Calculated properties

Compound	Symmetry	Case	Method	Mean atomic volume [Å3/atom]	lab value
cubic Sr2ZrFeO6	Fm-3m	+1.6% uniaxial strain along [110]	PBE	12.6	-
Ta3N5	Cmcm	-	SevenNet-l3i5 (machine-learned potential)	13.0	volume 12.73 Å³/atom (diffraction)
rhombohedral Al2NP	R3m	-2% biaxial strain in the (0001) plane	PBE+D3(BJ)	14.4	-
tetragonal W7Nb	P-4m2	-	LAK	16.7	-
3R-MoSe2	R3m	-1% biaxial strain in the (0001) plane	LDA	19.1	-
rhombohedral MgZnTi2O6	R3	-0.5% biaxial strain in the (0001) plane	PET-MAD-S 1.6 (machine-learned potential)	10.2	-
trigonal Ga6PAs5	P3m1	-1.2% biaxial strain in the (10-10) plane	GFN1-xTB (tight binding)	23.4	-
Cu2AuCl3	P-3m1	-	PET-MAD-S 1.6 (machine-learned potential)	17.7	-
orthorhombic PtCoSi2	Pmc21	-	LDA	12.9	-
monoclinic La4O3S3	P2/m	at 6 GPa	PET-MAD-S 1.6 (machine-learned potential)	20.2	-
orthorhombic bismuth orthoniobate (BiNbO4)	Cmmm	-	PBEsol	14.0	BiNbO4 (P-1): volume 13.55 Å³/atom (diffraction)
trigonal Na3Li3Bi2	P3m1	-	PET-MAD-S 1.6 (machine-learned potential)	26.0	-